DFT results

According to PET-OMAD-S (machine-learned potential), ordered Sr3Si0.5Ge0.5O (Imm2) has a volume of 24.9 Å³ per atom.
According to BEEF-vdW, A15 V3Ir (uniaxial [001] strain of +3%) has a volume of 13.9 Å³ per atom. Experimentally, unstrained V3Ir (Pm-3n) has a volume of 13.70 Å³/atom (diffraction).
According to r2SCAN meta-GGA, K2Li2SnTe4 (Fmm2) has a volume of 32.3 Å³ per atom.
According to PBEsol+SOC, NaICl6 (R-3) has a volume of 27.6 Å³ per atom.
At the r2SCAN meta-GGA level, Ti2Pb (Cmcm) shows a volume of 19.0 Å³ per atom.
According to HSE06 hybrid DFT, ordered ZrGeTe0.5Se0.5 (P4mm) has a volume of 20.5 Å³ per atom.
At the HSE03 level, CrRh (Pmma) shows a volume of 12.4 Å³ per atom.
At the r2SCAN meta-GGA level, MgHg2S3 (Cmc2_1) shows a volume of 24.8 Å³ per atom.
At the r2SCAN meta-GGA level, Sr2Al3Sn (R-3m) shows a volume of 24.7 Å³ per atom.
According to SevenNet-0 (machine-learned potential), PbCdSnS3 (P3m1) (+1.5% (0001) biaxial strain) has a volume of 24.7 Å³ per atom.
At the HSE06 hybrid DFT level, W3Rh (Fm-3m) shows a volume of 15.4 Å³ per atom.
At the AM05 level, RbLi2ScP2 (P-3m1) shows a volume of 20.6 Å³ per atom.
At the HSE06 hybrid DFT level, Zn3SiGe2P6 (C2) shows a volume of 19.7 Å³ per atom.
At the r2SCAN meta-GGA level, BaAg2O2 (I4_1/amd) shows a volume of 18.5 Å³ per atom.
According to HSE06 hybrid DFT, BeSe (P4_2/mnm) (uniaxial [001] strain of +1%) has a volume of 17.9 Å³ per atom.
At the r2SCAN meta-GGA level, ZnSbInS4 (Imma) shows a volume of 22.6 Å³ per atom.
According to PET-OMat-S (machine-learned potential), AuCuZnAl (P4mm) has a volume of 14.7 Å³ per atom.
At the MACE-MPA-0 (machine-learned potential) level, LiAg2In3O6 (C2/m) shows a volume of 15.2 Å³ per atom.
According to MACE-MPA-0 (machine-learned potential), LuZrTi2P2 (I4mm) (-1.5% (001) biaxial strain) has a volume of 16.9 Å³ per atom.
According to DFT (PBEsol), ordered Mg0.2Zn0.8S0.6Te0.4 (Cm) has a volume of 23.1 Å³ per atom.
According to r2SCAN meta-GGA, CuCNTe (R3m) has a volume of 23.3 Å³ per atom.
According to HSE06 hybrid DFT, Pb4HgSTe4 (R3m) has a volume of 41.9 Å³ per atom.
At the HSE06 hybrid DFT level, YPd5Sb (P4/mmm) shows a volume of 18.0 Å³ per atom.
According to r2SCAN+SOC, WSe3 (Pm-3m) has a volume of 29.8 Å³ per atom.